First-principles data

| Compound | Space group | Case | Functional | Result | measured |
|---|---|---|---|---|---|
| TaOCl2 | C2/m | temperature: 300 | r²SCAN+rVV10 | lattice thermal conductivity along c at 300 K by the Boltzmann equation in r2SCAN 14.49 W/(m K) | - |
| Ti2CO | R-3m | - | PBEsol | phonon-limited resistivity at 300 K along the best direction 10.53 μΩ cm; ratio of the highest to the lowest resistivity by direction 2.87; phonon-limited resistivity at 77 K by Ziman's formula 0.67 μΩ cm; rise of the phonon-limited resistivity with temperature at 300 K 0.46 % per K; Drude lifetime of the electrons at 300 K 10.3 fs; plasma energy in PBEsol 5.94 eV | - |
| ThRu4Sb12 | Im-3 | - | r²SCAN | density 8.61 g/cm³; energy above competing phases -11 meV/atom; cohesive energy 4.00 eV/atom | - |
| NbRhGe | F-43m | - | r²SCAN | formation energy -0.67 eV per atom | - |
| CaB3C4N | Amm2 | - | HSE06 | calculated least direct gap 1.73 eV; density 2.14 g/cm³ | - |
| silver tetrachloropalladate | P4/mmm | - | r²SCAN+rVV10 | volume 21.9 Å³ per atom | Ag2PdCl4 (Cmce): volume = 23.43 Å³/atom (diffraction) |
| InSn2I5 | I4/mcm | - | an independent-particle absorption spectrum (r²SCAN+rVV10, shifted to HSE06's gap) | birefringence at 589 nm 0.245; refractive index at 589 nm 3.20; calculated height of the onset of absorption above the band gap 0.52 eV | - |
| LiMgRhAs | F-43m | - | PBEsol | formation energy -0.40 eV per atom | - |
| GeSb2O5 | C2/c | - | PBEsol | formation energy -1.44 eV per atom | - |
| LiMg2TcN4 | I-42m | - | r²SCAN | volume 12.6 Å³ per atom | - |
| CsInBr2 | P4/mmm | - | vdW-DF-cx | volume 34.0 Å³ per atom | - |
| SrZn2F6 | P-31m | temperature: 300 | Boltzmann equation in PET-MAD (on a structure that the potential relaxed and DFT didn't) | mean lattice thermal conductivity at 300 K by the Boltzmann equation in a learned potential 3.00 W/(m K); lattice thermal conductivity in its best direction at 300 K by the Boltzmann equation in a learned potential 3.30 W/(m K); lattice thermal conductivity in its worst direction at 300 K by the Boltzmann equation in a learned potential 2.60 W/(m K); ratio of the best direction's lattice thermal conductivity to the worst's at 300 K by the Boltzmann equation in a learned potential 1.26; mean lattice thermal conductivity with one isotope of each element at 300 K by the Boltzmann equation in a learned potential 3.10 W/(m K); mean width of the phonons, as a share of their frequency, at 300 K by the Boltzmann equation in a learned potential 4.3 % | - |
| HfNb4SnC4 | R-3m | - | PBEsol | density 9.08 g/cm³; states at Fermi level 0.34 per eV per atom | - |
| SrZnBr4 | I41/a | - | HSE06 | calculated band gap 4.71 eV | - |
| Sn3SeS2 | Pnma | - | HSE06 | calculated least direct gap 1.45 eV; calculated band gap with spin-orbit coupling 1.25 eV | - |
| NaTcO4 | P4/nbm | - | r²SCAN | magnetic moment 0.00 μB per atom | - |